Computed values

NW (P6₃mc) | DFT (PBE) | volume 12 Å³ per atom [expt.: NW (P-6m2): volume 10.23 Å³/atom (diffraction)]
ClI₂PbTl (P4/mmm), at 1.5 GPa | RPBE | volume 45 Å³ per atom
SiSn (Fm-3m) | DFT (r2SCAN) | volume 22 Å³ per atom
C₂VZr (P4/mmm), (001) in-plane biaxial strain of +3% | DFT (PBE) | volume 12 Å³ per atom
BeS₂Zn (P3m1) | AM05 | volume 17 Å³ per atom
C15 CaRh₂, at 7.5 GPa | DFT (PBE) | volume 17 Å³ per atom
LaO₃Sc (P3m1) | DFT (PBE) | volume 14 Å³ per atom [expt.: LaO3Sc (Pnma): volume 13.31 Å³/atom (diffraction)]
wurtzite BeTe (P6₃mc) | MACE-MPA-0 (machine-learned potential) | volume 23 Å³ per atom
H₂ScV (Pmmm) | DFT (PBE) | volume 10 Å³ per atom
gray As (R-3m), -1.2% uniaxial strain along [1-100] | PBE+D4 | volume 21 Å³ per atom [expt.: unstrained As (R-3m): volume 21.52 Å³/atom (299 K, diffraction)]
Cu₂O₆WZr (R3̄) | DFT (PBE) | volume 12 Å³ per atom
CuInSn (I4mm), at 2 GPa | DFT (PBE) | volume 21 Å³ per atom
Cu₂FeS₄Sn (Fmm2), (100) in-plane biaxial strain of +1.5% | PET-OMat-S (machine-learned potential) | volume 20 Å³ per atom [expt.: unstrained Cu2FeS4Sn (P-42m): volume 19.84 Å³/atom (diffraction)]
SnPbSeTe (R3m), -2.4% uniaxial strain along [0001] | DFT (LDA) | volume 28 Å³ per atom
F₆LiV (P2₁/c) | PBE+U | volume 14 Å³ per atom
AgCo (R3̄m), FM | WC | volume 14 Å³ per atom